Simulation summary

compound & space group & case & experiment & method & remark & result \\
\hline
ordered Ga0.8Al0.2P & Imm2, No. 44 & - & - & GGA-PBE & - & atomic volume 20.8 Å3/atom \\
Ti2BSn & P6_3/mmc, No. 194 & neutral missing B atom (V_B), 32 atoms/cell & - & GGA-PBEsol & - & density of states N(E) averaged over approximately EF ± 0.4 eV 0.491 states/eV per atom \\
CoMnF4 & - & thin film exposing the (100) face, approximately 10 Å in thickness, {110}-oriented in the parent tetragonal frame, bromine in place of the outermost fluorine & - & PBE+U & - & conduction band minimum below the vacuum level 4.54 eV \\
CrVP2Se8 & C2, No. 5 & ultrathin sheet, 1 ML & - & r2SCAN+rVV10 & - & conduction band minimum below the vacuum level 5.22 eV \\
GaSe (gallium selenide) & - & Si substituting for Ga (Si_Ga) in a sheet, in-plane εxx = εyy = +2%, 1/18 substitution & - & GGA-PBEsol & doubtful & electron work function 3.86 eV \\
Co (cobalt) & - & thin film exposing the (111) face, ~8 Å thick, outermost Co replaced by Pt & - & GGA-PBEsol & - & electron work function 5.45 eV \\
δ-molybdenum mononitride & P6_3mc, No. 186 & C substituting for N (C_N) (site 2 of 2), 1 of 16 replaced & - & GGA-PBE & - & unit-cell edge length a 5.751 angstrom; c-axis lattice parameter 5.671 angstrom; doped-site bond distance d_avg, averaged over the 6 nearest neighbours 2.168 angstrom; relative change in mean atomic volume 0.191 % \\
MgSiN2 (magnesium silicon nitride) & P3m1, No. 156 & (11-20) facet, 7.8 Å thick & - & r2SCAN meta-GGA & - & conduction band minimum below the vacuum level 2.91 eV \\
hexagonal potassium antimonide(0001) surface & - & 21.4 Å thick & - & r2SCAN+rVV10 & doubtful: it includes the strain energy of another functional's geometry & surface energy γ 0.25 J/m² \\
Pb2SSe & P4/nmm & (100) surface, 6.4 Å film & bulk PbS0.5Se0.5 (alloy, Fm-3m): band gap = 0.33 eV (300 K) & r2SCAN meta-GGA & - & calculated bandgap 0.86 eV \\
Sb2SeS2 & Pnma, No. 62 & - & - & PBE+D3(BJ) & - & electron band mass 0.38 m_0 \\
ordered Hf0.5Ti0.5Ge(010) surface & Amm2, No. 38 & 3.8 Å thick & - & GGA-PBE & - & average nearest-neighbour interatomic distance 2.666 angstrom; slab thickness between the outermost nuclei 2.349 angstrom; smallest interatomic separation 2.636 angstrom \\
Ta4Sn3CaO14 & R-3m, No. 166 & - & - & DFT-LDA & - & electron band mass 0.90 m_0 \\
Sc6B2TlSn & Fm-3m & - & - & DFT-LDA & - & K0 90 GPa \\
NbLiS3 & R-3, No. 148 & - & - & HSE06@PBE & - & calculated bandgap 1.90 eV \\
Ta (tantalum) & - & thin film exposing the (111) face, ~10 Å thick, outermost Ta replaced by W & - & GGA-PBE & - & density of states N(E) averaged over approximately EF ± 0.2 eV 0.840 states/eV per atom \\
Zn3CdMg2O6 & Cm, No. 8 & Li substituting for Mg (Li_Mg) (site 2 of 2), 1 of 6 replaced & - & r2SCAN meta-GGA & - & energy of substitution 3.54 eV \\
1T-hafnium diselenide & P-3m1, No. 164 & ultrathin sheet, 1 ML & - & GGA-PBEsol & - & electron band mass 0.30 m_0 \\
ordered MgGe0.5Si0.5N2 & Pc, No. 7 & neutral antisite Ge on the Mg sublattice (Ge_Mg) (site 2 of 2), 32 atoms/cell & - & HSE06 hybrid DFT & - & calculated energy gap between occupied and unoccupied states 2.645 eV \\
ScSi2NbTe8 & Cm & neutral Si vacancy (next to 1 Sc and 3 Te), 36-atom cell & - & RPBE & doubtful & net spin magnetization integrated over the cell 0.389 Bohr magnetons; maximum local spin moment 0.110 Bohr magnetons \\
Li2GaAlO4 & C2/m & - & - & MACE-MPA-0 (machine-learned potential) & - & atomic volume 8.7 Å3/atom \\
cubic perovskite barium titanate & - & - & BaTiO3 (P4mm): electron mass = 6.5 m_e & r2SCAN meta-GGA & - & electron band mass 0.64 m_0 \\
ordered CsI0.5Br0.5 & P4/mmm, No. 123 & Se substituting for Br (Se_Br), 1 of 8 replaced & - & GGA-PBEsol & doubtful & maximum local spin moment 0.488 Bohr magnetons \\
Mo2S3Se & P-6m2 & Cl substituting for Se, 1 in 6 & - & rev-vdW-DF2 & - & unit-cell edge length a 3.188 angstrom; doped-site bond distance d_avg, averaged over the 3 nearest neighbours 2.480 angstrom; relative change in mean atomic volume -0.831 % \\